DFT results

According to r2SCANh, Cr2Mo2N5 (#139) has a theoretical energy gap of 0.0 eV.

At the r2SCAN level, bcc V (spin-paired calculation) shows a theoretical energy gap of 0.0 eV. In the lab, V (Im-3m) shows a band gap of 0 eV (a metal, no gap).

At the DD-RSH-CAM with spin-orbit coupling level, Mg2ZnP2 (#156) shows a theoretical energy gap of 1.7 eV.

According to r2SCAN, BaAg2SnSe4 (I-42m) has a theoretical energy gap of 0.1 eV. Experiment gives BaAg2SnSe4 (I222) a band gap of 1.42 eV (298 K, diffuse reflectance).